Calculated properties

Ba-Pd-Zn compound Ba3Pd4Zn4 [I-43m]; PBEsol; Poisson's ratio (Hill average) 0.344; longitudinal speed of sound in a polycrystal 3.647 km/s; transverse speed of sound in a polycrystal 1.781 km/s; elastic Debye temperature 210.6 K
Ca-Ag-Zn-Ga compound Ca4Ag2ZnGa [R-3m]; r²SCAN; formation energy -0.32 eV/atom
La2GeI2 [R-3m], 2D form, N = 2 layers; HSE06+D3; electron affinity 4.41 eV
rock-salt SnSe; PET-MAD-S 1.6 (machine-learned potential); volume 27.4 Å³/atom [expt.: volume = 27.27 Å³/atom (diffraction)]
TiCr2 [Fd-3m], Ir substituting for Cr, 1 in 16; r²SCAN; density of states within about 0.4 eV of the Fermi level 0.636 states/eV per atom
Mg2Cd3SSe4 [Cm]; WC; volume 26.7 Å³/atom
HfSnGe2O8 [Imm2], neutral H in an interstitial position (H_i), 36-site supercell, all Δμ = 0 relative to the elemental phases; TPSS (remark: doubtful: it includes the strain energy of another functional's geometry); formation energy 1.29 eV
In2Al6AsSb7 [P3m1], S-on-Sb substitution (S_Sb) (site 6 of 7), 1/28 substitution; HSE06; computed gap between filled and empty levels 0.000 eV